Calculated properties

## copper metasilicate [Pmma, orthorhombic]
HSE06+D3 results
remark: not the ground state
computed widest gap near the Fermi level: 3.811 eV
computed gap between filled and empty levels: 3.811 eV
largest spin moment on one atom: 0.751 μB
expt.: CuSiO3 (dehydrated dioptase, R-3): band gap = 3.52 eV (powder, 300 K, UV-VIS reflectance)

## LaCoBN [P4/nmm, tetragonal], C atom occupying a B lattice site, substituted fraction x = 1/8
AM05 results
remark: doubtful: it includes the strain energy of another functional's geometry
substitution energy: 0.88 eV

## BaHfN$_{2}$ [P4/nmm, tetragonal], Ge atom occupying a N lattice site (6-fold site), substituted fraction x = 1/16
DFT-LDA results
remark: doubtful: the moment doesn't fit the electron count, so bands are partly filled on this k-mesh
net spin moment of the cell: 0.556 μB
largest spin moment on one atom: 0.142 μB

## PtSnNb$_{2}$S$_{8}$, neutral S monovacancy (site 1 of 8) in a sheet, supercell size: 36 atoms
DFT (r2SCAN) results
height between the outermost atoms: 3.374 Å
mean outward shift of the defect site's first shell of neighbours: 0.540 Å
largest shift of a host atom: 0.744 Å